Computed values

ferroelectric LiTaO3 (space group R3c)
functional: DFT-LDA
mean atomic volume: 10.2 Å^3/atom
experimental value: volume 10.57 Å³/atom (293 K, diffraction)

FrCdI3 (space group C2/m), (001) surface, 6.1 Å film
functional: HSE06 hybrid DFT
ionisation energy: 6.77 eV

orthorhombic Hf₃V₃Ag₄ (space group Amm2, #38)
functional: DFT-LDA
remark: doubtful: it includes the strain energy of another functional's geometry
mixing energy relative to V₃Ag₂ and Hf₃Ag₂ in the I4/mmm structure: -11.51 meV atom⁻¹

tetragonal BaMg₂Au₂ (space group I4/mmm, #139), neutral native Au interstitial, supercell of 25 atoms
functional: r2SCAN meta-GGA
maximum host-atom displacement: 0.661 Å

hexagonal GaTe (space group P63/mmc), In substituting for Ga, 1 in 16
functional: HSE06+D3(BJ)
density of electronic states g(E) within roughly 0.4 eV on either side of the Fermi level: 0.007 states/eV per atom

Rh4Co5 (space group I4/mmm)
functional: r2SCAN meta-GGA
calculated energy gap: 0.00 eV

Ir2PtNiAl4 (space group P4mm), (110) surface, 10.4 Å film
functional: HSE06 hybrid DFT
calculated energy gap: 0.00 eV

triclinic Ta₂W₂S₇Te (space group P1, #1), Nb dopant on a Ta site (4-fold site), substitution level 1/4
functional: r2SCAN meta-GGA
density of electronic states g(E) within roughly 0.4 eV on either side of the Fermi level: 0.438 states/eV per atom

orthorhombic aluminum vanadate (space group Cmcm, #63), (110) surface, 9.1 Å thick film
functional: r2SCAN-L
ionisation energy: 7.67 eV

Ta5Mo (space group C2/m)
functional: PET-OMat-S (machine-learned potential)
mean atomic volume: 17.8 Å^3/atom

Ga3Al3N4As2 (space group P3m1), Sn substituting for Al (next to 3 N), 1 in 9
functional: r2SCAN+SOC
density of electronic states g(E) within roughly 0.4 eV on either side of the Fermi level: 0.082 states/eV per atom

Sr7In3O2 (space group P2/m), Zn substituting for In (next to 2 In and 10 Sr), 1 in 6
functional: r2SCAN meta-GGA
density of electronic states g(E) within roughly 0.4 eV on either side of the Fermi level: 0.459 states/eV per atom